DFT results

1. AgIn in P4/mmm, +1.2% isotropic strain within the (001) plane: r2SCAN+D4 density of states within about 0.2 eV of the Fermi level 0.328 states/eV per atom, mean Fermi velocity 12.16 10⁵ m/s, energy relative to the unstrained cell 2.035 meV/atom, mean in-plane stress, positive in tension 1.334 GPa
2. La3Re2O10 in C2/m: SevenNet-l3i5 (machine-learned potential) volume 14 Å³/atom; vs observed: volume = 13.31 Å³/atom (diffraction)
3. Bi5SbSeTe8, isolated sheet, uniaxial strain εxx = +0.75%, x ∥ shortest lattice vector: DFT-LDA electron affinity 4.8 eV
4. C14 TiCr2 in P63/mmc: WC density of states within about 0.4 eV of the Fermi level 0.762 states/eV per atom